First-principles data

* Sc2MgO4 in R3m: ωB97X calculated smallest valence-to-conduction band gap at the same k-point 10.31 eV
* AgIn2AsS2 in I-4m2, #119, pressure: 1 GPa: LDA lowest optical phonon frequency at Γ (imaginary shown as negative) 35.09 cm^-1
* YHfInAl in P4mm: WC D(E) averaged from about 0.2 eV below to about 0.2 eV above EF 0.937 states/eV per atom
* silver selenogallate in P-4m2, #115, +2.4% uniaxial deformation along [110]: MS0 (remark: doubtful: the gap is so narrow that the bands may be crossed or inverted) calculated smallest valence-to-conduction band gap at the same k-point 0.108 eV [expt.: unstrained AgGaSe2 (I-42d): band gap = 1.83 eV (direct)]
* ordered Ga0.2Al0.8As0.6Sb0.4 in R3m, #160: rVV10 directional harmonic mean hole mass ⟨1/mh*⟩⁻¹ 0.148 m_0
* ordered Ga0.5Al0.5As0.75Sb0.25 in Cmm2, #35, +3% uniaxial deformation along [010]: r2SCAN (remark: without LO-TO splitting) maximum zone-center phonon frequency (no LO-TO splitting) 355 cm^-1
* NiAgIn4 in P4/mmm: SevenNet-0 (machine-learned potential) bulk modulus K 60 GPa
* KLi2F3 in Immm, #71: AM05 directional harmonic mean hole mass ⟨1/mh*⟩⁻¹ 2.342 m_0, modulus of rigidity (Hill average) 30.35 GPa, polycrystalline Young's modulus (Hill) 76.34 GPa, ν_VRH 0.258, longitudinal wave speed cL in a polycrystal 6.004 km s⁻¹
* Ti2RhC in P63/mmc, #194: MACE-MPA-0 (machine-learned potential) cell volume per atom 12.8 Å3/atom
* YLuV2O8 in I-4, #82, using the LuInV2O8 cell parameters: HSE06 (remark: without LO-TO splitting) maximum zone-center phonon frequency (no LO-TO splitting) 896 cm^-1
* yttrium dialuminide in P6/mmm, #191: r2SCAN-L calculated band gap 0.00 eV [expt.: YAl2 (Fd-3m): band gap = 0 eV (a metal, no gap)]
* Rb2ScInI2Br4 in P-1: PBEsol calculated band gap 1.93 eV
* 1T-NbSe2 in P-3m1, -0.75% uniaxial strain along [1-100]: LDA cell volume per atom 20.1 Å3/atom [expt.: unstrained NbSe2 (P-6m2): volume = 22.24 Å³/atom (diffraction)]
* LaAuAs in P63/mmc, #194: r2SCAN cell volume per atom 23.9 Å3/atom
* ordered Cd0.5Zn0.5S0.5Se0.5 in R3m, #160, -3% uniaxial deformation along [0001]: PET-MAD-S 1.6 (machine-learned potential) cell volume per atom 23.7 Å3/atom
* Ga5N2As2Sb in R3m: HSE12s cell volume per atom 18.9 Å3/atom